DFT results

With DFT (PBEsol), we obtain for Sr2PbO4 (space group I4/mmm) a mean atomic volume of 16.2 Å³/atom. When Sr2PbO4 (Pbam) is measured, the volume is 15.47 Å³/atom (diffraction).
With HISS+SOC, we obtain for LiLu2NbO6 (space group P21/c) (-1.6% biaxial strain in the (010) plane) an electron effective mass m* of 1.20 m0.
Calculations on Pt2NiPdGe2 (space group P-4m2) with PBEsol+SOC yield a DOS within ~0.2 eV of E_F of 0.188 states/eV per atom.
Calculations on intermetallic ZrCo7 (space group P-6m2, No. 187) with MACE-MPA-0 (machine-learned potential) yield a VRH shear modulus G of 55.28 GPa, an isotropic Young's modulus in the Voigt–Reuss–Hill (VRH) scheme of 150.8 GPa, a single-crystal elastic constant C11 of 257.3 GPa, a single-crystal elastic constant C12 of 168.8 GPa, a single-crystal elastic constant C13 of 121.7 GPa and a single-crystal elastic constant C33 of 330.3 GPa.
Calculations on intermetallic TiV3Cr8 (space group P-4m2, No. 115) with r2SCAN meta-GGA yield a mean atomic volume of 12.5 Å³/atom.
With HSE06 hybrid DFT, we obtain for Mn3Sn2 (space group Pnma) (+5.4% shear strain between [100] and [010]) a net spin moment of 2.51 Bohr magnetons per atom.
With rMS-RPBEl, we obtain for ordered Hg0.6Zn0.4S (space group R3m, No. 160) (remark: doubtful: it includes the strain energy of another functional's geometry) a ΔE_f of -0.27 eV atom⁻¹.
With v2-sregTM, we obtain for barium manganese antimonide (BaMnSb) (space group P4/nmm, No. 129) (remark: not the ground state) a computed E_g of 0.00 eV.
Calculations on Sr2GeS4 (space group P21/m, No. 11) with HSE06 hybrid DFT yield a computed minimum direct energy gap of 3.593 eV.
Calculations on MnInAsSe (space group R3m) with DFT-LDA (remark: not the ground state) yield a highest spin magnetic moment among all atomic sites of 4.214 μB.
Calculations on potassium calcium bromide (K2CaBr4) (space group I4/mmm, No. 139) with HSE06 hybrid DFT yield a computed E_g of 5.11 eV.
Calculations on argon (space group Fm-3m, No. 225) (at 2 GPa) with PET-MAD-S 1.6+D3(BJ) (machine-learned potential) yield an enthalpy difference with respect to bcc of -12.15 meV atom⁻¹.